Computed values

According to DFT-PBEsol, BP (space group F-43m, cubic) (at the lattice parameters of BAs) has a static relative permittivity of 9.5. Experimentally, unstrained BP (F-43m) has a static permittivity of 11.
At the DFT-PBE level, ordered Cs0.5Rb0.5Cl (space group P4/mmm, tetragonal) shows a static relative permittivity of 9.9.
At the DFT-PBEsol level, wurtzite GaP (space group P63mc) (remark: doubtful) shows a static relative permittivity of 12.3. As measured, GaP (zincblende, F-43m) has a static permittivity of 11.1 (298 K).
At the DFT-PBE level, rock-salt BaTe (space group Fm-3m, cubic) shows a static relative permittivity of 13.2.
At the DFT-PBEsol level, ordered Mg0.5Cd0.5S (space group P3m1, trigonal) ([11-20] axis strained uniaxially by -2%) shows a static relative permittivity of 7.9.
At the DFT (LDA) level, cubic perovskite AgMgF3 (space group Pm-3m, cubic) shows a static relative permittivity of 22.6.
At the DFT-PBE level, Ba2ZrHfO6 (space group P4/mmm) shows a static relative permittivity of 57.9.
According to DFT-r2SCAN, tetragonal KNbO3 (biaxially strained by -2.4% in the (001) plane) (remark: doubtful: it relaxed to a cell whose proportions differ from the given one's by over 8%) has a static relative permittivity of 54.7. When unstrained KNbO3 (Amm2) is measured, the static permittivity is 700 (293 K, approximate value).
At the DFT-r2SCAN level, LiAgCl2 (space group Pmn21, orthorhombic) shows a static relative permittivity of 5.5.
At the DFT-PBE level, GaAl5N6 (space group R3, rhombohedral) shows a static relative permittivity of 9.0.
According to DFT-PBEsol, ordered Hf0.5Zr0.5O2 (space group P-4m2, tetragonal) has a static relative permittivity of 55.4. As measured, Hf0.5Zr0.5O2 (alloy, Pca21) has a static permittivity of 36 (10 nm film, 1 kHz, zero bias, oxygen-rich (10 s ozone dose), ferroelectric, small-signal capacitance).
At the PBE+D3(BJ) level, 2H-WSe2 (space group P63/mmc) shows a static relative permittivity of 13.3. As measured, it has a static permittivity of 16 (in the basal plane).
According to DFT-PBEsol, 4H-SiC (under 8 GPa) has a static relative permittivity of 10.4. Experiment gives SiC (4H, P63mc) at ambient pressure a static permittivity of 9.66 (300 K).
At the revPBE+D3(BJ) level, anatase-type SnO2 (biaxially strained by -1.2% in the (001) plane) shows a static relative permittivity of 9.8. Measurements on unstrained SnO2 (P42/mnm) find a static permittivity of 9 (ceramic).
According to DFT-PBE, Li3N (space group P6/mmm, hexagonal) (remark: doubtful) has a static relative permittivity of 11.0. In experiments on it, the static permittivity is 6 (along c, infrared reflectivity).
At the DFT-PBE level, NaLuO2 (space group I41/amd, tetragonal) (biaxially strained by +0.75% in the (001) plane) shows a static relative permittivity of 21.9.